Be4TeS7 (F-43m) by DFT-PBE => atomic volume 20.2 Å3/atom
hexagonal FeTe (P6₃/mmc, hexagonal) by DFT-PBE => net spin moment 0.94 μB/atom
In₃GaSe₃S (P3m1, trigonal), biaxially strained by -1% in the (0001) plane by PET-MAD-S 1.6+D3(BJ) (machine-learned potential) => atomic volume 27.0 Å3/atom
sinoite (Si₂N₂O), biaxially strained by +1.5% in the (010) plane by DFT (r2SCAN) => hole eff. mass (directional harmonic avg.) 2.086 m_e
calcite-type ScBO₃ (R3̄c, rhombohedral) by CHGNet 0.3.0 (machine-learned potential) => atomic volume 10.3 Å3/atom [lab value: volume = 9.93 Å³/atom (diffraction)]
orthorhombic tridymite (SiO₂) (C222₁, orthorhombic), biaxially strained by -1.2% in the (001) plane by DFT-PBE (remark: without LO-TO splitting) => ω_max(Γ) 1222 cm⁻¹ [lab value: unstrained SiO2 (P42/mnm): highest zone-centre phonon = 966.2 cm⁻¹ (Raman)]
Na2AgInP2 (P-4m2) by DFT-PBE (remark: doubtful) => elastic constant C44 13.80 GPa, Poisson's ratio from the Hill-averaged bulk and shear moduli 0.346, v_L (polycrystal) 3.808 km/s, v_t (polycrystal) 1.847 km/s, Debye characteristic temperature from elastic data 221.1 K
NbS₂Cl₂ (C2/m, monoclinic), uniaxial strain ∥ [001]: -3.6%, transverse dimensions constant by PBE+D3(BJ) => calculated minimum direct band gap 1.323 eV
InBPSb (Pmm2, orthorhombic) by PET-MAD-S 1.6 (machine-learned potential) (remark: without LO-TO splitting) => ω_max(Γ) 751 cm⁻¹
SnGe (I4̄m2, tetragonal) by PET-OMat-S (machine-learned potential) => heat of formation 0.16 eV/atom
Zr₃HfO₈ (Pmm2, orthorhombic), [100] axis strained uniaxially by +0.75% by SevenNet-l3i5 (machine-learned potential) => strain-induced change in total energy 0.387 meV atom⁻¹, uniaxial stress (+ tensile, − compressive) 1.404 GPa
MoCoNi (I4mm) by DFT-PBE => heat of formation 0.06 eV/atom